compound; symmetry; system; measured; theory; remark; volume [Å³ per atom]
rock-salt gadolinium nitride; -; -; volume = 15.62 Å³/atom (diffraction); PET-OMat-S (machine-learned potential); -; 15.5
wurtzite tin carbide; -; -; -; MACE-MPA-0 (machine-learned potential); -; 16.3
Al3NPAs; P3m1; -; -; DFT (PBEsol); -; 17.6
Ge3SSe2; Immm; -; -; r2SCAN meta-GGA; -; 21.3
TaNb3C3; R3m; -; -; DFT (PBE); -; 12.5
shcherbinaite (vanadium pentoxide); -; -1.2% biaxial strain in the (001) plane; unstrained V2O5 (Pmmn): volume = 12.65 Å³/atom (diffraction); r2SCAN meta-GGA; -; 12.6
MoP; P-6m2; -1.5% biaxial strain in the (0001) plane; unstrained MoP (P-6m2): volume = 14.35 Å³/atom (diffraction); r2SCAN meta-GGA; -; 14.1
IrAgCuIn; Pmmm; -1.5% biaxial strain in the (001) plane; -; vdW-DF-C09; -; 15.4
Lu2CoIn3; P63/mmc; spins alternating (0001) planes; -; DFT (PBEsol); -; 20.6
TaNb4N5; Amm2; -; -; r2SCAN meta-GGA; -; 10.9
Ti2ZrSnO8; I-4; -2.4% uniaxial strain along [001]; -; rigid-ion Morse (force field); -; 10.9
rock-salt SnSb; Fm-3m; -; volume = 28.79 Å³/atom (diffraction); SCAN; -; 28.5
inverse spinel Zn2SnO4; Imma; -; -; PET-OMAD-S (machine-learned potential); -; 11.6
wurtzite zinc oxide; -; +1.2% uniaxial strain along [0001]; unstrained ZnO (P63mc): volume = 11.80 Å³/atom (diffraction); Tersoff (force field); -; 11.8
PtNi2Al3; Fmm2; +2.4% uniaxial strain along [100]; -; CHGNet 0.3.0 (machine-learned potential); -; 13.8
CoNiSi4; R-3m; -0.8% biaxial strain in the (11-20) plane; -; PET-OMAD-S (machine-learned potential); -; 12.6
L12 NbZn3; -; -; volume = 15.22 Å³/atom (diffraction); DFT (PBE); -; 15.2
B2NAs; P-4m2; +1% biaxial strain in the (110) plane; -; r2SCAN meta-GGA; -; 9.7
AlMn; Pm-3m; -; -; SevenNet-l3i5 (machine-learned potential); -; 12.8
SmRh2InBi; I4mm; -; -; PET-OMat-S (machine-learned potential); -; 23.0
Cu3HgC; Pm-3m; -2.4% biaxial strain in the (001) plane; -; DFT (PBE); -; 12.5
tapiolite-(Mn) (manganese tantalate); -; -; MnTa2O6 (Pbcn): volume = 11.71 Å³/atom (diffraction); PBE+U; -; 12.2
boron phosphide; P-6m2; -; BP (F-43m): volume = 11.77 Å³/atom (diffraction); r²SCAN+rVV10; -; 16.3
In4PSb3; Pmm2; -; -; DFT (PBEsol); -; 32.1
Ge3ZrSn2O9; P-3m1; -; -; DFT (PBE); -; 14.2
Ge2As2Te5; P-3m1; +2.4% biaxial strain in the (0001) plane; -; rVV10; -; 29.7
Hf2ZrGeO8; R3m; -; -; SevenNet-0 (machine-learned potential); -; 10.7
R8 germanium; R-3; +3% biaxial strain in the (0001) plane; unstrained Ge (Fd-3m): volume = 22.63 Å³/atom (diffraction); PET-OMAD-S (machine-learned potential); -; 21.1
zinc-blende cadmium sulfide; F-43m; +3% uniaxial strain along [001]; unstrained CdS (F-43m): volume = 24.81 Å³/atom (diffraction); DFT (PBEsol); -; 24.9
B1 silicon carbide; -; -; SiC (R3m): volume = 10.36 Å³/atom (diffraction); PET-OMAD-S (machine-learned potential); -; 8.2
Pb2BiVO6; P4/mmm; -; Pb2BiVO6 (Pc): volume = 16.36 Å³/atom (diffraction); MACE-MPA-0 (machine-learned potential); not the ground state; 14.8
SnGe3S4; Pm; -; -; optB88-vdW; -; 23.1